Calculated properties

Measurements on Ni3Fe (Pm-3m) find a saturation moment per atom of 1.183 μB (magnetic induction). L12 Ni₃Fe was studied in GGA-PBEsol, where its net spin moment equals 1.18 μB/atom.

Within SevenNet-0 (machine-learned potential), Ca₂PbF₆ (space group P-3m1, #164) (+1% (11-20) biaxial strain) is found to have a mean atomic volume of 15.3 A^3/atom.

YScGaN₃ (space group Cm, #8) (+3% (001) biaxial strain) was studied in GGA-PBEsol, where its longest center-to-vertex distance in the N coordination polyhedron equals 2.638 Å and its strain perpendicular to the (001) plane equals -2.258 %.

Y2In2AlN5 (space group R-3m) (+1% biaxial strain in the (0001) plane) was studied in GGA-PBEsol, where its cell length a equals 3.335 Å, its length of lattice vector c equals 39.18 Å, its D_calc equals 6.660 g/cm3, its average nearest-neighbor distance equals 2.309 Å, its shortest center-to-vertex distance in the N coordination polyhedron equals 2.220 Å and its longest center-to-vertex distance in the N coordination polyhedron equals 2.377 Å.

Within GGA-PBEsol, SiGeO4 (space group Cmmm) is found to have a lowest zone-center optical phonon frequency (negative if imaginary) of 181.5 cm^-1.

GeVP₃ (space group Pnma, #62) was studied in GGA-PBE, where its largest local magnetic moment (spin contribution) equals 1.720 Bohr magnetons.

Within GGA-PBEsol, ThGa₂ (space group I4₁/amd, #141) (+1.6% (001) biaxial strain) is found to have a lowest zone-center optical phonon frequency (negative if imaginary) of 52.83 cm^-1.

Within GGA-PBEsol, Ti₈CN₃ (space group C222, #21) is found to have a mean atomic volume of 12.5 A^3/atom.

Within GGA-PBE, NiCu₃ (space group Fm-3m, #225) is found to have a DOS near EF (about ±0.2 eV) of 0.439 states/eV per atom and an avg. Fermi velocity vF of 5.590 10⁵ m/s.

GaAlP₂ (space group P3m1, #156) (uniaxial strain ε = +1% along [1-100]) was studied in GGA-PBEsol, where its strain energy per atom equals 0.837 meV atom⁻¹ and its σ (uniaxial, tension positive) equals 1.306 GPa.

Measurements on unstrained CuSe (klockmannite, P63/mmc) find a density of 6.122 g/cm³ (298 K, X-ray density). Measurements on unstrained CuSe (α, klockmannite, P63/mmc) find a = 3.939, c = 17.25 Å (sub-cell, X-ray diffraction). klockmannite cupric selenide (space group P6₃/mmc, #194) (uniaxial strain ε = -1% along [0001]) was studied in GGA-PBEsol, where its cell length a equals 3.974 Å, its length of lattice vector c equals 17.03 Å, its D_calc equals 6.096 g/cm3, its average nearest-neighbor distance equals 2.351 Å, its shortest center-to-vertex distance in the Cu coordination polyhedron equals 2.294 Å and its longest center-to-vertex distance in the Cu coordination polyhedron equals 2.429 Å.

Within MACE-MPA-0 (machine-learned potential), Pb₂HfNbO₆ (space group P4/mmm, #123) is found to have a formation enthalpy of -2.39 eV/atom.

BaPt2 (space group Fd-3m) was studied in GGA-PBEsol, where its DOS near EF (about ±0.2 eV) equals 0.545 states/eV per atom, its VRH shear modulus G equals 49.39 GPa, its modulus of elasticity (Hill average) equals 130.9 GPa, its elastic tensor component C11 equals 181.0 GPa, its elastic tensor component C12 equals 96.93 GPa and its elastic tensor component C44 equals 55.00 GPa.

wurtzite CdTe (space group P63mc) (+0.5% uniaxial strain along [1-100]) was studied in GGA-PBEsol, where its mean lateral strain ε_lat equals -0.172 %.

Al₃PAs₂ (space group P3m1, #156) was studied in GGA-PBEsol, where its electron effective mass equals 0.32 m0.

Within GGA-PBEsol, a 2D sheet of Fe₂OTe (remark: doubtful: the cells may differ in a second way, such as a distortion that only some of them made, so their differences needn't come from the stated change) is found to have a net spin moment of 1.42 μB/atom.

PbHgS2 (space group P3m1) was studied in LDA, where its theoretical energy band gap equals 0.00 eV.

In the lab, Mo3Si (cubic, Pm-3n) shows a formation enthalpy of -116.4 kJ/mol. Mo₃Si (trimolybdenum silicide) (space group Fm-3m, #225) was studied in GGA-PBEsol (remark: doubtful: it includes the strain energy of another functional's geometry), where its formation enthalpy equals -0.09 eV/atom.

Sc5YN6 (space group P2/m) was studied in PET-MAD-S 1.6 (machine-learned potential) (remark: without LO-TO splitting), where its highest optical phonon frequency at Γ equals 659 cm^-1.

Within rev-vdW-DF2, MnHfO₂Br₂ (space group Pmm2, #25) (uniaxial strain ε = +1.2% along [010]) (remark: doubtful) is found to have an electron effective mass of 3.71 m0.

Within PET-OMat-S (machine-learned potential), In₈N₅P₃ (space group P3m1, #156) (remark: without LO-TO splitting) is found to have a highest optical phonon frequency at Γ of 510 cm^-1.

Ti₂CN (space group Pmmn, #59) (uniaxial strain ε = +1.6% along [100]) was studied in GGA-PBEsol, where its DOS near EF (about ±0.2 eV) equals 0.286 states/eV per atom, its strain energy per atom equals 3.597 meV atom⁻¹ and its σ (uniaxial, tension positive) equals 7.631 GPa.

Within rSCAN, SrCaZr₂O₆ (space group P4/mmm, #123) is found to have an electron effective mass of 0.52 m0.

LaAgTi₂O₆ (space group P4/mmm, #123) was studied in r²SCAN (remark: doubtful), where its direction-averaged hole mass mh (harmonic mean) equals 1.506 m0.